Computed values

| Formula | Symmetry | Case | Theory | Remark | Result | expt. |
|---|---|---|---|---|---|---|
| PdHf$_2$(100) slab | I4/mmm | 8.2-Å-thick slab | DFT (PBEsol) | - | surface formation energy 2.28 J/m^2 | - |
| PtZrGe$_2$ | Pmn2$_1$ | - | DFT (PBEsol) | - | D(E) averaged from about 0.2 eV below to about 0.2 eV above E$_F$ 0.381 states/eV per atom | - |
| molybdenum ditelluride (MoTe$_2$) | - | sheet | DFT (PBEsol) | - | calculated widest band gap in the vicinity of the Fermi level 1.178 eV; calculated gap between the highest occupied and lowest unoccupied levels 1.178 eV | - |
| orthorhombic nickel germanide(100) slab | - | 5.4-Å-thick slab | DFT-LDA | - | work function φ 4.71 eV | - |
| GaMn(001) slab | P2$_1$3 | 9.4-Å-thick slab | PET-OMat-S (machine-learned potential) | - | surface formation energy 1.18 J/m^2 | - |
| Al$_2$NiCo(110) slab | P4/mmm | 8.0-Å-thick slab | DFT (PBEsol) | - | work function φ 4.89 eV | - |
| baddeleyite-type TiO2 | P21/c | (001) surface, 4.9 Å film | LDA+U | doubtful: the cells may differ in a second way, such as a distortion that only some of them made, so their differences needn't come from the stated change | ionisation energy 7.52 eV | TiO2 (P42/mnm): ionisation energy 7.57 eV (single crystal, (001) face, UPS work function plus XPS valence-band edge) |
| Nb$_2$TaCN$_2$ | Immm | - | DFT-LDA | - | calculated band-gap energy 0.00 eV | - |